Calculated properties

NaCl-type BaSe, -1% uniaxial deformation along [110] / HSE06@PBE / theoretical lowest direct band-gap energy E_dir: 2.908 eV; vs measured: unstrained BaSe (NaCl type, Fm-3m): smallest direct gap 3.66 eV (single crystal, 2 K, direct gap at X point)
In2Ga (Fm-3m) / r2SCAN / density of states within about 0.2 eV of the Fermi energy: 0.494 states/eV per atom / direction-averaged Drude plasma frequency: 8.620 eV / product of resistivity and electron mean free path, averaged over directions: 8.616 10⁻¹⁶ Ω m²
MoWGe (R3m) / PBEsol / density ρ: 12.52 g/cc / mean nearest-neighbour (NN) spacing: 2.661 angstrom / cell length a: 2.936 angstrom / c-axis length: 18.79 angstrom / ⟨dNN⟩ (Ge site, 6-fold coordination): 2.713 angstrom
Cu2Li (P6/mmm) / PBEsol / atomic volume: 12.2 Å³/atom
Ag3Al (Fm-3m) / PBEsol / density of states within about 0.2 eV of the Fermi energy: 0.265 states/eV per atom / average Fermi velocity: 13.37 10⁵ m/s
ZnMgO2 (P4/mmm), ε_biax = -1.2% in the (001) plane / PBEsol / CBM effective mass: 0.24 m0
Al2ScInN4 (I-4) / PET-MAD-S 1.6 (machine-learned potential) / formation energy per atom: -1.27 eV atom⁻¹
AlBAs2 (P-4m2), ε_biax = -1% in the (001) plane / HSE06@PBE / theoretical band gap Eg: 1.19 eV
CsCl-type AlRu, 12 GPa / PBEsol / density of states within about 0.2 eV of the Fermi energy: 0.721 states/eV per atom / average Fermi velocity: 6.021 10⁵ m/s / shear modulus (VRH average): 135.9 GPa / VRH Young's modulus: 349.5 GPa / elastic stiffness coefficient c11: 411.8 GPa / elastic stiffness coefficient c12: 201.7 GPa; vs measured: AlRu (Pm-3m) at ambient pressure: shear modulus 106 GPa (polycrystal, experimental column of Table 8), Young's modulus 267 GPa
AlGa2As3 (I-4m2) / PBEsol (remark: doubtful) / mean phonon thermal conductivity κph at 300 K, excluding phonon-isotope scattering: 30.73 W/m·K
Ag2BaAs2 (I4/mmm), constrained to the BaPd2As2 lattice / PBEsol (remark: without LO-TO splitting) / top zone-centre optical mode: 246 1/cm
half-Heusler PtTiGe (F-43m) / GW (G0W0@PBEsol) / theoretical band gap Eg: 1.26 eV
Zn2CaSr3N4 (Amm2) / PBEsol / incompressibility: 75 GPa
MoWTiC2 (R3m) / optB88-vdW / theoretical band gap Eg: 0.00 eV
zinc-blende BN / HSE06 / theoretical band gap Eg: 5.95 eV; vs measured: band gap 6.1 eV (cubic, single crystal, indirect, absorption onset, reflectance and transmittance)
antifluorite Be2C, 20 GPa / r2SCAN / atomic volume: 6.2 Å³/atom; vs measured: Be2C (Fm-3m) at ambient pressure: volume 6.77 Å³/atom (diffraction)
Ge2SiC (P-4m2), +3% biaxial strain in the (001) plane, other dimensions held / PBEsol / density of states within about 0.2 eV of the Fermi energy: 0.069 states/eV per atom / ΔE vs. the undeformed cell: 21.57 meV atom⁻¹ / average in-plane normal stress (+ tensile, − compressive): 6.661 GPa
Al2NiRu (P4/mmm) / PBEsol / formation energy per atom: -0.70 eV atom⁻¹
Cu2CaSi2 (I4/mmm) / PBEsol / electron-phonon resistivity at 300 K: 8.4 μΩ cm
TiPbO3 (P4mm), ε_biax = +1.5% in the (001) plane / PBEsol (remark: doubtful) / shear modulus (VRH average): 31.25 GPa / VRH Young's modulus: 84.93 GPa / Voigt-Reuss-Hill Poisson ratio ν_VRH: 0.359; vs measured: unstrained TiPbO3 (P4mm): Young's modulus 81 GPa (298 K); unstrained TiPbO3 (tetragonal perovskite, P4mm): Poisson's ratio 0.2
zinc-blende GaAs (F-43m), -3% biaxial strain in the (111) plane / PBEsol / Voigt-Reuss-Hill Poisson ratio ν_VRH: 0.279 / polycrystalline P-wave velocity: 5.105 km s⁻¹ / transverse sound velocity vt of the polycrystalline aggregate: 2.829 km s⁻¹ / Debye temperature ΘD from the average sound velocity: 336.5 K; vs measured: unstrained GaAs (F-43m): Poisson's ratio 0.24, longitudinal speed of sound 5150 m/s, or 5.15 km/s, transverse speed of sound 3.35 km/s (single crystal, 300 K, piezoelectrically active shear mode), Debye temperature 344 K (0 K)
AgCuAl (P3m1), on the lattice of NiCuAl / PBEsol / mean nearest-neighbour (NN) spacing: 2.437 angstrom / ⟨dNN⟩ (Ag site, 12-fold coordination): 2.607 angstrom
Al, -0.5% uniaxial deformation along [110] / PBE / density of states within about 0.2 eV of the Fermi energy: 0.381 states/eV per atom / average Fermi velocity: 14.91 10⁵ m/s / direction-averaged Drude plasma frequency: 12.44 eV / product of resistivity and electron mean free path, averaged over directions: 5.028 10⁻¹⁶ Ω m²; vs measured: unstrained Al (Fm-3m): plasma energy 12.3 eV (Drude fit to optical data), product of resistivity and mean free path 7.6 10⁻¹⁶ Ω m² (single crystal, by Fuchs' model, residual resistivity against thickness)
ceria (CeO2) (Fm-3m) / SevenNet-0 (machine-learned potential) / wavenumber of the lowest-lying optical phonon at the Brillouin zone centre (negative if imaginary): 226.1 1/cm
hexagonal WC (P-6m2), +2.25% biaxial strain in the (10-10) plane / CHGNet 0.3.0 (machine-learned potential) / wavenumber of the lowest-lying optical phonon at the Brillouin zone centre (negative if imaginary): 351.9 1/cm
ZnSe / PBEsol / incompressibility: 66 GPa; vs measured: bulk modulus 62.4 GPa (zincblende)
half-Heusler LiZnAs (F-43m) / HSE06 / theoretical lowest direct band-gap energy E_dir: 1.660 eV; vs measured: band gap 1.5 eV (direct)
GeSi3 (P-4m2), +1.5% shear strain between [110] and [001] / PBEsol / mean nearest-neighbour (NN) spacing: 2.366 angstrom / smallest first-neighbour distance of silicon: 2.357 angstrom / distance from Si to its farthest first-shell neighbor: 2.404 angstrom
WVCP (R3m) / RPBE / density of states within about 0.2 eV of the Fermi energy: 0.537 states/eV per atom / average Fermi velocity: 3.349 10⁵ m/s
tetragonal Pt2Si / PBE / atomic volume: 15.8 Å³/atom; vs measured: volume 15.49 Å³/atom (diffraction)
KTaO3 (Pm-3m) / PBEsol (remark: without LO-TO splitting) / top zone-centre optical mode: 532 1/cm; vs measured: highest zone-centre phonon 543 cm⁻¹ (powder, 300 K, infrared reflectivity)
K2WCl6 (Fm-3m) / r2SCAN / atomic volume: 25.9 Å³/atom